Computed values

r2SCAN+rVV10 run on trigonal ordered MoS0.5Se0.25Te1.25 [P3m1, #156] finished: lattice constant a = 3.420 angstrom, c-axis lattice parameter = 27.23 angstrom
PBEsol run on tetragonal GeSiC [I-4m2, #119], (100) slab, 10.0 Å thin film finished: calculated energy gap = 0.00 eV
r2SCAN+SOC run on orthorhombic ordered W0.5Mo0.5C [Imm2, #44], sulfur substituting for carbon (S_C) (next to 4 Mo and 2 W), substituted fraction x = 1/16 (remark: doubtful: it includes the strain energy of another functional's geometry) finished: energy of substitution = 0.42 eV
r2SCAN-L run on rhombohedral Ce5Fe2B6 [R-3m, #166], neutral nitrogen interstitial (N_i), cell size N_atoms = 52 finished: density of states within about 0.4 eV of the Fermi energy = 1.048 states/eV per atom
PBEsol run on β-CaB2H8 [P4_2/m, #84], neutral lithium interstitial (Li_i), pure-element reservoirs, 44-atom supercell finished: formation enthalpy = 0.83 eV
LDA run on TiMoSe4, atomically thin sheet finished: density of states within about 0.4 eV of the Fermi energy = 0.649 states/eV per atom
PBEsol run on L1₂-ordered Pt3Ag, (311) slab, 3.6 Å thin film (remark: doubtful) finished: density of states within about 0.2 eV of the Fermi energy = 1.330 states/eV per atom
PET-OMat-S (machine-learned potential) run on monoclinic Ti3Co2Pd2As4 [Pm, #6], neutral vacancy on the palladium sublattice (V_Pd) (10-fold site), pure-element reservoirs, 33-atom supercell finished: formation enthalpy = 0.88 eV
PBEsol run on M-type GdTaO4 [C2/c, #15], (110) slab, 14.4 Å thin film finished: largest single-site spin moment (m_max) = 6.873 μ_B
rVV10 run on SnGeSe3 [P21/c] finished: V/N = 28.5 Å³ per atom
rev-vdW-DF2 run on rhombohedral Zr2V3W [R-3m, #166], niobium substituting for zirconium (Nb_Zr), 25% Nb-doped finished: density of states within about 0.4 eV of the Fermi energy = 1.318 states/eV per atom
HSEsol run on tetragonal EuFe2Si2 [I4/mmm, #139] finished: density of states within about 0.4 eV of the Fermi energy = 0.516 states/eV per atom, spin polarization near the Fermi level = 15.91 %, largest single-site spin moment (m_max) = 6.851 μ_B
PBEsol run on tetragonal Ir4Co5 [I4/mmm, #139], (110) slab, 11.0 Å thin film finished: E_surf = 3.18 J/m^2
PBEsol+U run on orthorhombic KMnF3 [Pnma, #62] (remark: not the ground state) finished: largest single-site spin moment (m_max) = 4.672 μ_B; vs lab value: ordered moment 4.8 μB (for Mn, 10 K, neutron powder diffraction)
r²SCAN run on tetragonal Co4Pt5Zn [P4/mmm, #123] (remark: doubtful: it includes the strain energy of another functional's geometry) finished: formation enthalpy = -0.22 eV per atom
r2SCAN+SOC run on trigonal HfMoGe [P31m, #157], tungsten substituting for hafnium (W_Hf), substituted fraction x = 1/9 finished: density of states within about 0.4 eV of the Fermi energy = 0.752 states/eV per atom